DFT results

Calculations on NbW$_{2}$Mo$_{4}$ (C2/m) (uniaxial strain ε = +1.6% along [001]) with r2SCAN yield an electronic density of states near the Fermi level (within about 0.2 eV) of 0.463 states/eV per atom and a uniaxial normal stress (compression negative) of 4.419 GPa.
Calculations on NpN (Fm-3m) with MS-PBEl yield an electronic density of states near the Fermi level (within about 0.2 eV) of 1.886 states/eV per atom, a ⟨v$_{F}$⟩ of 1.742 10⁵ m/s, a spin polarization near E$_{F}$ of 69.44 % and a maximum local spin moment of 2.831 Bohr magnetons. When it is measured, the ordered moment is 1.4 μB (polycrystal, for Np).
With r2SCAN, we obtain for Ag5Al2 (I4/mmm) (at 7.5 GPa) an electronic density of states near the Fermi level (within about 0.2 eV) of 0.212 states/eV per atom.
Calculations on Y$_{4}$ZrN$_{5}$ (I4/m) with r2SCAN yield an electronic density of states near the Fermi level (within about 0.2 eV) of 0.144 states/eV per atom, a G$_{VRH}$ of 140.0 GPa, a Young's modulus (Voigt–Reuss–Hill average) of 335.9 GPa, an elastic constant C$_{11}$ of 376.4 GPa, an elastic constant C$_{12}$ of 93.95 GPa and an elastic constant C$_{13}$ of 90.28 GPa.
Calculations on MgW$_{2}$O$_{6}$ (P$\bar{3}$1m) with r2SCAN yield an electronic density of states near the Fermi level (within about 0.2 eV) of 0.711 states/eV per atom.
Calculations on InGa2Se4 (P-42m) (-1.2% biaxial strain in the (100) plane) with PBEsol yield an electronic density of states near the Fermi level (within about 0.2 eV) of 0.358 states/eV per atom, a strain energy of 0.499 meV per atom and a half-trace of the in-plane stress tensor (compression negative) of -0.206 GPa.
With optB88-vdW, we obtain for Ti$_{3}$Cu (Pm$\bar{3}$m) (cell parameters taken from Zr$_{3}$Cu) an electronic density of states near the Fermi level (within about 0.2 eV) of 2.080 states/eV per atom, a ⟨v$_{F}$⟩ of 1.486 10⁵ m/s and a maximum local spin moment of 0.000 Bohr magnetons.
With r2SCAN, we obtain for UCo$_{4}$Sn (F$\bar{4}$3m) (uniaxial strain ε = +1% along [111]) an electronic density of states near the Fermi level (within about 0.2 eV) of 1.089 states/eV per atom, a strain energy of 0.846 meV per atom and a uniaxial normal stress (compression negative) of 1.960 GPa.
Calculations on Ti$_{2}$RuNi$_{2}$Pt$_{5}$ (P4/mmm) with r2SCAN yield an electronic density of states near the Fermi level (within about 0.2 eV) of 0.929 states/eV per atom, a spin polarization near E$_{F}$ of -34.86 % and a maximum local spin moment of 0.800 Bohr magnetons.
With AM05, we obtain for Sr$_{2}$MnReO$_{6}$ (Fm$\bar{3}$m) (remark: doubtful) an electronic density of states near the Fermi level (within about 0.2 eV) of 0.429 states/eV per atom, a spin polarization near E$_{F}$ of -19.31 % and a maximum local spin moment of 3.189 Bohr magnetons.
Calculations on TiRhCu$_{4}$ (F$\bar{4}$3m) with r2SCAN yield an electronic density of states near the Fermi level (within about 0.2 eV) of 0.731 states/eV per atom.
Calculations on TaSi$_{2}$ (Cmcm) (cell parameters taken from ZrSi$_{2}$) with HSE12s+SOC yield an electronic density of states near the Fermi level (within about 0.2 eV) of 0.368 states/eV per atom.
Calculations on Ti$_{2}$Nb$_{5}$ (C2/m) (cell parameters taken from Ti$_{2}$Mo$_{5}$) with HSE06 yield an electronic density of states near the Fermi level (within about 0.2 eV) of 1.124 states/eV per atom.
With PBEsol, we obtain for AuZn2Pb (P4/mmm) (on the lattice of AuZn2Ga) an electronic density of states near the Fermi level (within about 0.2 eV) of 0.305 states/eV per atom and a ⟨v$_{F}$⟩ of 10.30 10⁵ m/s.
Calculations on Cu3Au-type TiPt$_{3}$ with PBEsol+D3(BJ) (remark: doubtful) yield an electronic density of states near the Fermi level (within about 0.2 eV) of 0.454 states/eV per atom and a ⟨v$_{F}$⟩ of 2.524 10⁵ m/s.
Calculations on U$_{2}$Zr (P6/mmm) with PBEsol yield an electronic density of states near the Fermi level (within about 0.2 eV) of 1.977 states/eV per atom and a ⟨v$_{F}$⟩ of 2.003 10⁵ m/s.
With PBEsol, we obtain for MgPd$_{3}$Cu$_{2}$ (P$\bar{3}$m1) (biaxially strained by +4.5% in the (10$\bar{1}$0) plane, cell otherwise fixed) an electronic density of states near the Fermi level (within about 0.2 eV) of 0.228 states/eV per atom, a strain energy of 52.76 meV per atom and a half-trace of the in-plane stress tensor (compression negative) of 12.30 GPa.
Calculations on La$_{4}$Ru$_{4}$AlGa (C2) with r2SCAN+SOC yield an electronic density of states near the Fermi level (within about 0.2 eV) of 0.460 states/eV per atom.
With LDA, we obtain for AlB2-type CrB$_{2}$ (+1% biaxial strain parallel to (0001)) an electronic density of states near the Fermi level (within about 0.2 eV) of 0.862 states/eV per atom, a ⟨v$_{F}$⟩ of 2.830 10⁵ m/s and a maximum local spin moment of 0.000 Bohr magnetons. In the lab, unstrained CrB2 (hexagonal C32 (AlB2-type), P6/mmm) shows an ordered moment of 0.5 μB (single crystal, for Cr, neutron scattering).
Calculations on La$_{4}$Si$_{2}$O (I4/mmm) with PBEsol yield an electronic density of states near the Fermi level (within about 0.2 eV) of 0.931 states/eV per atom.
With r2SCAN, we obtain for TiRuNiSi$_{3}$ (R3m) an electronic density of states near the Fermi level (within about 0.2 eV) of 0.416 states/eV per atom.
With PBEsol, we obtain for AlNi2Cu5 (C2/m) (at 15 GPa) an electronic density of states near the Fermi level (within about 0.2 eV) of 0.373 states/eV per atom.
Calculations on Zr$_{4}$Nb$_{5}$ (P$\bar{3}$m1) with HSE06 yield an electronic density of states near the Fermi level (within about 0.2 eV) of 0.863 states/eV per atom.
With SCAN, we obtain for Li₂LaRuO₆ (Fm3̄m) an electronic density of states near the Fermi level (within about 0.2 eV) of 0.396 states/eV per atom.
Calculations on Co$_{2}$Pt$_{3}$Ni$_{3}$ (Pm) with PBEsol yield an electronic density of states near the Fermi level (within about 0.2 eV) of 1.091 states/eV per atom, a spin polarization near E$_{F}$ of -60.45 % and a maximum local spin moment of 1.900 Bohr magnetons.
With PBEsol, we obtain for Ni3AuSn2Sb (Cm) (+3% biaxial strain in the (001) plane) an electronic density of states near the Fermi level (within about 0.2 eV) of 0.480 states/eV per atom, a strain energy of 15.29 meV per atom and a half-trace of the in-plane stress tensor (compression negative) of 4.708 GPa.
With r2SCAN, we obtain for TiSnTaTe6 (P3m1) an electronic density of states near the Fermi level (within about 0.2 eV) of 0.524 states/eV per atom.
Calculations on Zn2InBi2 (I4/mmm) (on the lattice of Zn2InSb2) with r2SCAN-L yield an electronic density of states near the Fermi level (within about 0.2 eV) of 0.363 states/eV per atom.
With LDA, we obtain for Cd$_{4}$Se$_{3}$Te (P4/mmm) an electronic density of states near the Fermi level (within about 0.2 eV) of 0.314 states/eV per atom.
With PBEsol, we obtain for NbRh (Cmmm) an electronic density of states near the Fermi level (within about 0.2 eV) of 0.900 states/eV per atom and a ⟨v$_{F}$⟩ of 4.017 10⁵ m/s.
Calculations on YAg$_{2}$Ga$_{2}$ (I4/mmm) with r2SCAN yield an electronic density of states near the Fermi level (within about 0.2 eV) of 0.475 states/eV per atom.
With r2SCAN, we obtain for Pt$_{5}$Si (P$\bar{6}$2m) an electronic density of states near the Fermi level (within about 0.2 eV) of 0.812 states/eV per atom.